DFT results

crystal; space group; system; functional; remark; magnetization M [μB per atom]; measured
BaCrS2; P4/nmm, #129; -1.5% biaxial strain parallel to (001); hybrid DFT (HSE06); -; 1.00; -
Fe5Co2Pd; I-4m2, #119; -; DFT (r2SCAN); doubtful: the cells may differ in a second way, such as a distortion that only some of them made, so their differences needn't come from the stated change; 2.23; -
Cr2Ru3Ga; P4/mmm, #123; -; DFT (r2SCAN); -; 0.57; -
BeMnO2; I-42d, #122; keeping the BeMgO2 lattice; PBEsol+U+SOC; -; 1.25; -
MgVF6; P4/mmm, #123; P4/mmm-ordered, unlike-pair fraction 67%; DFT (LDA); -; 0.12; -
O; P41212; at 2 GPa; HSE06+D3(BJ); -; 1.00; -
NpSn3; P4/mmm, #123; -; MS1; -; 0.00; -
PdCoAuIn; Pmmm; -; vdW-DF-cx; -; 0.27; -
FePS4; C2/m, #12; -; r2SCAN-L; -; 0.17; -
Y2MnPt9; I4/mmm, #139; keeping the Sc2MnPt9 lattice; DFT (PBEsol); -; 0.34; -
Ag2Fe3Ge; R-3m; -; DFT (r2SCAN); not the ground state; 1.33; -
NbNi8; I4/mmm, #139; -; DFT (PBEsol); -; 0.10; -
MnIrCoAl; P4/nmm, #129; uniaxial [001] strain of +0.8%; rVV10; -; 1.05; -
HfMnCrO6; P312, #149; keeping the TiMnCrO6 lattice; DFT (r2SCAN); -; 0.56; -
Ni7Sb; Fm-3m, #225; -; DFT (PBEsol); -; 0.23; -
Fe3B2; P4/mbm, #127; -; PBEsol+SOC; -; 1.01; -
FeRhIr4; Amm2; -; DFT (PBEsol); -; 0.39; -
Mn2Fe3GaS8; R-3m, #166; -; DFT (r2SCAN); doubtful: the cell isn't fully relaxed; 0.93; -
PtPd3Ni4; I4/mmm, #139; -1.5% biaxial strain parallel to (001); DFT (PBEsol); -; 0.52; -
VSnTaS6; Cm, #8; -; rev-vdW-DF2; -; 0.11; -
MnCoGe; P63/mmc; -2.25% uniaxial strain along [11-20]; hybrid DFT (HSE06); -; 1.56; MnCoGe (hexagonal Ni2In-type, P63/mmc): saturation moment per atom = 0.9267 μB (literature measurement)
vanadium ditelluride (VTe2); P6_3mc, #186; at 2 GPa; hybrid DFT (HSE06); doubtful; 0.52; -
PdCo3; P6_3/mmc, #194; ↑↑ spin arrangement; DFT (PBEsol); -; 1.41; -
VTiNbS6; Cm, #8; uniaxial [010] strain of -2.25%; rev-vdW-DF2; -; 0.18; -